crystal  space group  case  theory  calculated smallest direct gap [eV]  observed
kappa-aluminium oxide  -  -  r2SCAN meta-GGA  5.994  Al2O3 (α, R-3c): band gap 8.8 eV (direct)
lutetium disilicate  Fd-3m  -0.5% uniaxial strain along [110]  HSE06@PBE  7.377  unstrained Lu2Si2O7 (C2/m): optical gap 7.15 eV (10 K, exciton peak in synchrotron VUV luminescence excitation)
γ-trilithium vanadate  -  -  B3LYP  5.795  Li3VO4 (Pmn21): optical gap 3.87 eV (single crystal, UV-visible transmission edge)
BaFe2TiO6  R3  -  DFT (PBEsol)  0.715  -